Within PBEsol+DMFT, Mg<sub>3</sub>Mn<sub>3</sub>Se<sub>4</sub>Te<sub>2</sub> in P3m1 (remark: not the ground state) is found to have a maximum dynamically screened moment of a d shell in the paramagnetic state of 4.837 μB and a highest instantaneous on-site magnetic moment of the d electrons of 4.853 μB. Zr6InGa in Pm-3 was studied in HSE06 hybrid DFT, where its calculated energy gap equals 0.00 eV. wurtzite aluminium nitride (uniaxial [0001] strain of +1%) was studied in PET-OMat-S (machine-learned potential), where its V/N equals 10.7 Å3/atom. In experiments on unstrained AlN (P63mc), the volume is 10.43 Å³/atom (diffraction). Within DFT (PBEsol), Sc<sub>2</sub>Si in I4/mcm (remark: without LO-TO splitting) is found to have a highest-frequency Γ mode without LO–TO splitting of 309 cm^-1. magnesium germanium nitride in I-42d was studied in WC, where its V/N equals 12.0 Å3/atom. Within optB88-vdW, MgLaAl2 in P4/mmm is found to have a calculated energy gap of 0.00 eV. Within PET-OMAD-S (machine-learned potential), Ga<sub>3</sub>AlP<sub>2</sub>Sb<sub>2</sub> in R3m is found to have a V/N of 24.3 Å3/atom. W<sub>2</sub>IrNi in Pmmm was studied in DFT (PBEsol), where its K<sub>0</sub> equals 323 GPa. La3Sn2Ga in P-3m1 was studied in DFT (PBEsol), where its formation enthalpy equals -0.65 eV per atom. Ba2AgCuTe2F2 in P-4m2 (under an applied pressure of 4 GPa) was studied in HSE06 hybrid DFT, where its calculated smallest direct gap equals 2.260 eV. Within HSE06 hybrid DFT, Zn<sub>2</sub>Cu in P4/nmm is found to have an electronic DOS in a window of about ±0.2 eV centered on the Fermi energy of 0.186 states/eV per atom. Within DFT (PBEsol), cubic perovskite CsYbCl<sub>3</sub> in Pm-3m (uniaxial [110] strain of +1.6%) (remark: doubtful) is found to have an average nearest-neighbor distance ⟨d<sub>NN</sub>⟩ of 2.862 angstrom, a minimum first-shell distance around Cs of 3.710 angstrom and a largest Cs–ligand distance in the first coordination shell of 3.802 angstrom. YZrB<sub>4</sub> in P6/mmm was studied in r2SCAN meta-GGA, where its basal-plane ρ<sub>e</sub>-ph at 300 K equals 8.407 μΩ·cm, its λ equals 0.280 and its electron mean free path λ (300 K) equals 15.51 nm. In<sub>2</sub>AlGaN<sub>3</sub>As in Pm was studied in r2SCAN meta-GGA, where its V/N equals 15.6 Å3/atom. Within PET-OMat-S (machine-learned potential), Ag<sub>4</sub>TiS<sub>4</sub> in I-42m is found to have a K<sub>0</sub> of 44 GPa. ThTl<sub>2</sub>F<sub>6</sub> in P-62m was studied in rSCAN (remark: doubtful: it includes the strain energy of another functional's geometry), where its formation enthalpy equals -3.39 eV per atom. ScGa<sub>2</sub> in Cmcm was studied in SCAN+rVV10, where its electronic DOS in a window of about ±0.2 eV centered on the Fermi energy equals 0.522 states/eV per atom. Within MACE-MPA-0 (machine-learned potential), TiNiZnIn in F-43m is found to have a polycrystalline longitudinal sound velocity of 4.787 km/s, a transverse elastic wave velocity in the polycrystal of 2.374 km/s and a Debye temperature Θ<sub>D</sub> from the average sound velocity of 320.0 K. Mg<sub>2</sub>ZnN<sub>2</sub> in I4/mmm ((100) in-plane biaxial strain of -3.6%) was studied in r2SCAN meta-GGA, where its unit-cell parameter c equals 11.72 angstrom, its crystallographic density D<sub>x</sub> equals 4.241 g/cm³, its average nearest-neighbor distance ⟨d<sub>NN</sub>⟩ equals 1.900 angstrom, its minimum first-shell distance around N equals 1.790 angstrom, its largest N–ligand distance in the first coordination shell equals 1.790 angstrom and its relative change in the (100) interplanar spacing equals 1.066 %. MgGa<sub>3</sub> in Pm-3m was studied in r2SCAN meta-GGA, where its lattice parameter along the a axis equals 4.148 angstrom, its crystallographic density D<sub>x</sub> equals 5.432 g/cm³ and its average nearest-neighbor distance ⟨d<sub>NN</sub>⟩ equals 2.933 angstrom. Y2ZnGa in P4/mmm was studied in HISS, where its electronic DOS in a window of about ±0.2 eV centered on the Fermi energy equals 0.491 states/eV per atom and its avg. Fermi velocity v<sub>F</sub> equals 4.739 10⁵ m/s. Within GAM, Sc<sub>2</sub>InAl<sub>3</sub>N<sub>6</sub> in P-3m1 ((0001) in-plane biaxial strain of -0.8%) is found to have a V/N of 10.2 Å3/atom. Within r2SCAN meta-GGA, Ti<sub>2</sub>PtPdCu<sub>2</sub>Al<sub>2</sub> in P-4m2 is found to have an electronic DOS in a window of about ±0.2 eV centered on the Fermi energy of 0.438 states/eV per atom. SrSnF<sub>6</sub> in R-3 was studied in r2SCAN meta-GGA, where its lowest zone-center optical phonon frequency (negative if imaginary) equals 34.10 cm^-1, its average ε<sub>∞</sub> equals 1.812, its static refractive index n(0) averaged over directions equals 1.346 and its birefringence n<sub>∥</sub> − n<sub>⊥</sub> relative to the optic axis equals 0.002. Within HISS, CdZn<sub>3</sub>W<sub>4</sub>O<sub>16</sub> in P2 ((100) in-plane biaxial strain of +1%) is found to have a calculated energy gap of 5.10 eV. WC-type molybdenum mononitride was studied in PBEsol+DMFT, where its maximum dynamically screened moment of a d shell in the paramagnetic state equals 0.056 μB, its highest instantaneous on-site magnetic moment of the d electrons equals 1.699 μB and its mass enhancement factor equals 1.111. BaSrLa<sub>4</sub>Cd<sub>2</sub>O<sub>10</sub> in I422 was studied in r2SCAN meta-GGA (remark: doubtful), where its hole effective mass (harmonic mean over directions) equals 1.250 mₑ. Within HSE06 hybrid DFT, AuCoP in P4/nmm (lattice parameters set to RhCoP values) is found to have an electronic DOS in a window of about ±0.2 eV centered on the Fermi energy of 0.552 states/eV per atom. SrPd<sub>2</sub>As<sub>2</sub> in Fmmm was studied in PET-OMAD-S (machine-learned potential), where its V/N equals 19.5 Å3/atom. Ca2VAsO7 in Cm was studied in DFT (PBEsol) (remark: without LO-TO splitting), where its highest-frequency Γ mode without LO–TO splitting equals 915 cm^-1. Within MEAM (force field), B20 PdAl ((001) in-plane biaxial strain of +1%) is found to have a strain-induced change in total energy of 1.812 meV atom⁻¹ and a mean in-plane stress σ<sub>∥</sub> (positive = tensile) of 2.124 GPa. Within r2SCAN meta-GGA, Ca<sub>2</sub>ZnNi<sub>2</sub> in C2/m is found to have an electronic DOS in a window of about ±0.4 eV centered on the Fermi energy of 0.531 states/eV per atom.